## ordered ZnS0.5Te0.5 (R3m), uniaxially strained by +0.75% along [0001]
PBEsol results
remark: without LO-TO splitting
highest optical phonon frequency at Γ: 305 cm-1

## high quartz (silica), uniaxially strained by +1.5% along [1-100]
AM05 results
remark: doubtful
reciprocal of the direction-averaged inverse hole effective mass: 2.498 m_0

## IPPd8 (P-4), uniaxially strained by +2% along [110]
PBE results
average volume per atom: 16.6 Å3/atom

## AsF8Ta (Cmmm), under 2 GPa pressure
PBE+D3(BJ) results
theoretical energy gap: 2.61 eV

## Na3O2Pt (P42/mnm)
PBE results
crystallographic density D_x: 4.762 g/cm3
mean nearest-neighbour distance: 2.175 angstrom
lattice parameter a: 5.738 angstrom
unit cell dimension c: 6.270 angstrom
mean distance between the Na site and its first-shell neighbors: 2.478 angstrom

## Co5O8Pd (R-3m)
PBE+U results
heat of formation: -1.24 eV atom⁻¹

## CuPt-ordered Ga0.5Al0.5As (R3m), +3% [0001] uniaxial strain, lateral dimensions fixed
PBE results
theoretical minimum vertical band gap: 0.467 eV

## cubic perovskite lead metastannate (Pm-3m)
PBE results
average volume per atom: 14.4 Å3/atom
lab value: PbSnO3 (Fd-3m): volume = 15.39 Å³/atom (diffraction)

## Bi2SSb2Te5, sheet
PBE results
theoretical minimum vertical band gap: 1.041 eV

## fluorite-type nickel disilicide, uniaxially strained by -3% along [001]
PET-OMAD-S (machine-learned potential) results
average volume per atom: 13.0 Å3/atom
lab value: unstrained NiSi2 (Fm-3m): volume = 13.17 Å³/atom (diffraction)

## MgNa2Se2 (Ibam), uniaxially strained by -1.2% along [001]
PBEsol results
remark: doubtful
reciprocal of the direction-averaged inverse hole effective mass: 1.088 m_0

## WMoS2Se2, sheet, +0.8% biaxial strain in its plane
PET-OMAD-S (machine-learned potential) results
remark: without LO-TO splitting
highest optical phonon frequency at Γ: 426 cm-1